Simulation summary

compound & space group & case & method & mean atomic volume [A^3/atom] & lab value \\
\hline
Ga$_2$Al$_2$P$_3$As & Pm & -0.8% uniaxial strain along [100] & GFN1-xTB (tight binding) & 21.9 & - \\
Pd$_5$MgP & P4/mmm & - & PET-OMat-S (machine-learned potential) & 15.4 & - \\
TaHfBa$_2$O$_6$ & P4/mmm & - & PET-MAD-S 1.6 (machine-learned potential) & 14.1 & - \\
ordered In$_{0.5}$Al$_{0.5}$Sb & I-42d & +2% biaxial strain in the (001) plane & PBE+D4 & 32.6 & - \\
α′-Ag3In & Pm-3m & +1.6% biaxial strain in the (111) plane & PBE+D3(BJ) & 18.3 & unstrained Ag3In (Pm-3m): volume = 17.79 Å³/atom (diffraction) \\
ZnMg$_2$O$_3$ & P-3m1 & +1.2% biaxial strain in the (0001) plane & DFT (LDA) & 9.3 & - \\
CdI2-type HfS$_2$ & - & - & DFT (LDA) & 20.7 & - \\
SnPtMgLi & F-43m & - & WC & 16.6 & volume = 16.36 Å³/atom (diffraction) \\
Ta3Co8Al & R3m & - & PET-OMat-S (machine-learned potential) & 12.4 & - \\
Sn$_3$Ti$_5$ & P6$_3$/mcm & +1.2% biaxial strain in the (0001) plane & PET-OMat-S (machine-learned potential) & 19.6 & unstrained Sn3Ti5 (P63/mcm): volume = 19.13 Å³/atom (diffraction) \\
BeS & P4$_2$/mnm & - & DFT-PBEsol & 14.8 & - \\
NbCrCN & R3m & - & PET-OMat-S (machine-learned potential) & 10.1 & - \\
CSi$_3$O$_8$ & P3m1 & - & MACE-MPA-0 (machine-learned potential) & 15.3 & - \\
K2AgCoF6 & Fm-3m & - & PET-OMat-S (machine-learned potential) & 15.4 & - \\
zinc-blende GaP & F-43m & - & GFN1-xTB (tight binding) & 22.5 & volume = 20.24 Å³/atom (diffraction) \\
Ni$_3$PtSi$_4$ & Pm & -1% biaxial strain in the (001) plane & revPBE & 13.1 & - \\